First-principles data

| formula | symmetry | system | experimental value | method | remark | result |
|---|---|---|---|---|---|---|
| orthorhombic PbSn₃Se₈ | Cmmm, no. 65 | - | - | PBEsol | - | formation energy -0.1 eV per atom |
| tetragonal Sr₂HfTiO₆ | P4/m, no. 83 | - | - | r2SCAN | doubtful: it includes the strain energy of another functional's geometry | formation energy -3.6 eV per atom |
| rhombohedral AlBAsSb | R3m, no. 160 | 1 GPa | - | PBEsol | - | volume 19 Å³ per atom |
| rhombohedral ordered Ga₀.₅Al₁.₅O₃ | R3, no. 146 | (0001) plane strained biaxially by +2.4%, remaining dimensions unchanged | Ga0.5Al1.5O3 (alloy, R-3c): band gap = 7.88 eV (film, XPS energy-loss onset) | PBEsol | - | computed band gap 3.9 eV |
| cubic Laves phase CaAl₂ | - | - | volume = 21.49 Å³/atom (diffraction) | PBEsol | - | volume 21 Å³ per atom |
| fcc gold | - | - | bulk modulus = 173.2 GPa (298 K, isothermal) | revTPSS | - | bulk modulus 176 GPa |
| BAlN2 | P4/mmm | - | - | PBE | doubtful | density of states within about 0.2 eV of the Fermi level 0.064 states/eV per atom |
| Al5PAs2Sb2 | Cm | -1.2% uniaxial strain along [001] | - | PBE+D3(BJ) | - | hole mass (harmonic mean over directions) 0.334 m_e |